How well do first-principles methods describe NpAl2 (Fd-3m)?

Net moment. Calculations give 1.372 μB/atom with PBEsol, 1.45 μB/atom with HSEsol, 1.197 μB/atom with PBEsol+SOC, 1.453 μB/atom with HSE06, 0 μB/atom with r²SCAN and 1.329 μB/atom with LDA. Measurements give 0.533 μB (saturation moment per atom, 0 K) and 0.4033 μB (saturation moment per atom, bulk magnetization).

Lattice constant a. Calculations give 7.644 Å with PBEsol. In the lab it is 7.785 Å (cubic Laves phase), 7.769 Å (MgCu2 type) and 7.79 Å (C15).

Band gap. Calculations give 0.00 eV with HSEsol, 0.00 eV with PBEsol+SOC, 0.00 eV with PBEsol, 0.00 eV with r²SCAN, 0.00 eV with LDA and 0.00 eV with HSE06. Experiment gives 0 eV (MgCu2 type, metallic, no gap).

Density. Calculations give 8.662 g/cm³ with PBEsol and 7.97 g/cm³ with r²SCAN. Experiment gives 8.189 g/cm³ (X-ray density).